crystal	symmetry	system	theory	result	measured
Sn₃Ti₅	P6₃/mcm	-	r²SCAN	volume per atom 19.0 Å³ per atom	volume = 19.13 Å³/atom (diffraction)
Zr₆O₁₁	Pmm2	-	r²SCAN	bulk modulus B_0 173 GPa	-
CuPt-ordered GaInP₂	-	-	a fit to the RPA's screening (on r2SCAN's bands)	screening wave vector 1.22 Å⁻¹	-
SrLu2O4	Pnma	-	r²SCAN	ionisation energy of a hydrogen-like donor 52.3 meV; a_B* of a hydrogen-like donor 7.8 Å; total (electronic + ionic) dielectric constant ε_0 for screening of a point charge 17.5	-
cerium oxytelluride	I4/mmm	-	r²SCAN	magnetic moment per atom 0.40 μB/atom	-
GaHg₂AgS₄	I4̄2m	-	r²SCAN	electronic dielectric permittivity ε_el (r2SCAN meta-GGA) 7.99	-
SrBa₂TeO₆	R3̄	-	HSE06	computed bandgap energy 5.39 eV	-
Ir₇Rh	Fm3̄m	dilute Cu solute	r²SCAN	Cu solution energy E_sol 0.34 eV; enthalpy of dissolution per Cu atom at saturation 0.34 eV; volume change per Cu solute atom -1.9 Å^3; enthalpy of solution at saturation relative to that from the pure element 0.00 eV	-
Fe₅CrP₆O₂₄	R3	-	r2SCAN+U	magnetic moment per atom 0.06 μB/atom	-
perovskite-type Rh₃LuB	-	-	r2SCAN+rVV10	formation energy from the elements -0.85 eV/atom	-
Si₂H₂S₃(210) slab	P4̄2₁c	-	r2SCAN+rVV10	specific surface energy 0.16 J/m2	-
Cd₄Ag₈GeSi₃S₁₆	I4̄m2	-	r2SCANh	formation energy from the elements -0.56 eV/atom	-
Al₃PdSc₃Ge₂(112̄1) slab	P6̄2m	-	r2SCAN+rVV10	specific surface energy 1.51 J/m2	-
Ti₂HfGe(131) slab	Cmcm	-	r2SCAN+rVV10	specific surface energy 2.13 J/m2	-
InNb	P4/mmm	-	r2SCAN+rVV10	calculated density 8.96 g/cm^3; E_coh 4.75 eV/atom; electronic DOS g(E_F) 0.595 per eV per atom	-
Hf24BAs48	Pm	no spin	r²SCAN	volume per atom 18.6 Å³ per atom	-